Calculated properties

Formula & Space group & System & Method & Remark & Result & measured \\
\hline
ordered Mg$_{0.5}$Cd$_{0.5}$S & Pmc2$_1$, No. 26 & neutral Cd-on-Mg antisite defect (CdMg), 32-atom cell & HSE06 & - & calculated widest gap near the Fermi level 3.135 eV; calculated gap between filled and empty levels 3.135 eV & - \\
half-Heusler HfRhAs & - & - & GAM & without LO-TO splitting & highest zone-center phonon frequency 202 cm⁻¹ & - \\
ScCl3 & R-3 & - & PET-OMat-S+D3(BJ) (machine-learned potential) & - & volume 25.8 Å³ per atom & volume 26.11 Å³/atom (293 K, diffraction) \\
GdB$_2$ & - & (11$\bar{2}$0)-oriented film, about 8 Å thick, with Sc for the outermost Gd & PBEsol & - & net magnetic moment 1.42 μB per atom & - \\